Simulation summary

We ran hybrid DFT (HSE06) on Ga4NP2Sb [#160] and found that its theoretical band-gap energy is 0.00 eV.

We ran HISS on Pt2Ag3 [R-3m] and found that its theoretical band-gap energy is 0.00 eV.

We ran DFT (r2SCAN) on germanium disulphide [#122] (ε_biax = +1.5% in the (001) plane) and found that its theoretical band-gap energy is 3.00 eV. As measured, unstrained GeS2 (amorphous) has an optical gap of 3.07 eV.

When BeMgGe2P4 [#82] (ε_biax = +2% in the (110) plane) is calculated with SCAN0, the theoretical band-gap energy is 2.55 eV.

When magnesium scandium selenide [#121] (fixed MgAl2Se4 cell) is calculated with hybrid DFT (HSE06), the theoretical band-gap energy is 2.81 eV. In the lab, unstrained MgSc2Se4 (Fd-3m) shows a band gap of 2.3 eV (powder, optical absorption).

We ran r2SCAN-L on α-cristobalite SiO2 [P41212] (+2% uniaxial strain along [001]) and found that its theoretical band-gap energy is 5.95 eV. In the lab, unstrained SiO2 (phase not stated) shows a band gap of 9.0 eV (300 K).

We ran DD-r2SCANH on Cd3LiRbO4 [#8] (uniaxially strained by -0.5% along [010]) and found that its theoretical band-gap energy is 2.89 eV.

We ran SOGGA11-X on SnMoS4 [#82] (remark: doubtful) and found that its theoretical band-gap energy is 1.07 eV.

We ran DD-r2SCANH on SrAl2O4 [C2] and found that its theoretical band-gap energy is 7.97 eV. Experiment gives SrAl2O4 (P21) an optical gap of 6.5 eV (onset of fundamental absorption in VUV spectra).

When SnAu3Sb2 [#69] is calculated with r2SCAN+SOC, the theoretical band-gap energy is 0.00 eV.

We ran M05 on ZrMg2O4 [#12] and found that its theoretical band-gap energy is 6.70 eV.

We ran HISS on Al3Ru2Ti [#123] and found that its theoretical band-gap energy is 0.00 eV.

We ran DSH on Hg2CdMg3Se6 [#12] (fixed Mg3CdHg2S6 cell) and found that its theoretical band-gap energy is 2.09 eV.

We ran HISS on Mo2CuNi [Pmm2] and found that its theoretical band-gap energy is 0.00 eV.

We ran DFT (PBEsol) on Cu2MgGeSe4 [#121] (uniaxially strained by +1.5% along [001]) (remark: doubtful: the gap is so narrow that the bands may be crossed or inverted) and found that its theoretical band-gap energy is 0.06 eV.

We ran hybrid DFT (HSE06) on barium zinc oxide [#152] (uniaxially strained by -3.6% along [0001]) and found that its theoretical band-gap energy is 4.09 eV.

When Tl2CuAgSe4 [#121] is calculated with DFT (r2SCAN), the theoretical band-gap energy is 0.00 eV.

When CdAsP [#5] is calculated with GLLB-SC, the theoretical band-gap energy is 0.89 eV.

We ran hybrid DFT (HSE06) on zirconium orthogermanate [#65] (uniaxially strained by -2.25% along [100]) and found that its theoretical band-gap energy is 3.19 eV.

When Cd2Zn3SSe4 [R3m] is calculated with WC, the theoretical band-gap energy is 0.65 eV.

When TlSb2O4Br [#123] is calculated with GW (G₀W₀@PBE), the theoretical band-gap energy is 1.67 eV.

When GeBi2Te4 [#166] (uniaxially strained by -3.6% along [1-100]) is calculated with TASK, the theoretical band-gap energy is 0.96 eV. Experimentally, unstrained GeBi2Te4 (trigonal, R-3m) has a band gap of 0.19 eV.

When Cu3Sc4 [#166] is calculated with DFT (PBEsol), the theoretical band-gap energy is 0.00 eV.

We ran hybrid DFT (HSE06) on Mo3AsP2 [#155] and found that its theoretical band-gap energy is 0.00 eV.

We ran hybrid DFT (HSE06) on SrCd2S3 [#71] and found that its theoretical band-gap energy is 2.10 eV.

We ran MVS on HgCd2Mg3S6 [#156] and found that its theoretical band-gap energy is 2.22 eV.

When Mg2CaSb2 [#164] is calculated with GW (G₀W₀@PBE), the theoretical band-gap energy is 1.46 eV.

When Zn [R-3m] is calculated with r2SCAN+SOC, the theoretical band-gap energy is 0.00 eV. In the lab, Zn (phase not stated) shows a band gap of 0 eV (a metal, no gap).

We ran DD-PBE0 on SrO3 [#41] (under 5 GPa) and found that its theoretical band-gap energy is 6.44 eV.

When Al2Ga2In2Sb5As [#1] is calculated with hybrid DFT (HSE06), the theoretical band-gap energy is 0.86 eV.

When TlBiF4 [R-3m] is calculated with hybrid DFT (HSE06), the theoretical band-gap energy is 4.99 eV.

We ran DFT (PBEsol) on In2Ga3NAs4 [R3m] (+2% biaxial strain in the (0001) plane) and found that its theoretical band-gap energy is 0.00 eV.